Calculated properties

KGaTe2 (I-42d)
functional: PBEsol
energy of formation: -0.6 eV/atom

BeHgZn2Te4 (R3m)
functional: PBEsol
bulk modulus: 49 GPa

chalcopyrite AgAlS2, external pressure of 3 GPa
functional: HSE06
lattice constant a: 5.670 Å
lattice constant c: 10.20 Å
density: 4.031 g/cm³
mean distance to the nearest neighbour: 2.310 Å
shortest distance from S to its first shell of neighbours: 2.236 Å
longest distance from S to its first shell of neighbours: 2.533 Å
expt.: AgAlS2 (I-42d) at ambient pressure: a = 5.695, c = 10.26 Å; AgAlS2 (chalcopyrite, I-42d) at ambient pressure: density 3.94 g/cm³

Ag3PSe4 (Pmn21), ε_biax = +1.5% in the (001) plane
functional: PBEsol
remark: doubtful: the gap is so narrow that the bands may be inverted
hole mass (harmonic mean over directions): 0.774 m_e

LaGdO3 (P2/c)
functional: PBEsol
bulk modulus: 133 GPa

Cd2NiO3 (P-3m1), noncollinear tetrahedral spin configuration
functional: LDA
net moment: 0.0 μB/atom

KNa2Cl3 (P-3m1)
functional: HSE06
volume: 25 Å³/atom

PdZn8 (I4/mmm)
functional: SG4
energy of formation: -0.1 eV/atom

MgMnF6 (Fm-3m), parallel spin alignment
functional: LDA
net moment: 0.4 μB/atom

TiNb2MoS8 (Imm2)
functional: r2SCAN+D3(BJ)
lattice constant a: 3.275 Å
lattice constant b: 24.25 Å
lattice constant c: 5.734 Å
density: 4.275 g/cm³
mean distance to the nearest neighbour: 2.436 Å
shortest distance from Nb to its first shell of neighbours: 2.458 Å

MoTlOF2 (P4/mmm), chemically ordered, Pmmm
functional: BLYP
remark: doubtful: it includes the strain energy of another functional's geometry
energy relative to the P4/mmm order: -0.022 meV/atom

LaMnIn5 (P4/mmm), ε_biax = -1% in the (100) plane
functional: PBEsol
lattice constant c: 7.526 Å
density: 7.812 g/cm³
mean distance to the nearest neighbour: 2.893 Å
shortest distance from Mn to its first shell of neighbours: 2.734 Å
longest distance from Mn to its first shell of neighbours: 2.763 Å
strain normal to the (100) plane: 0.632 %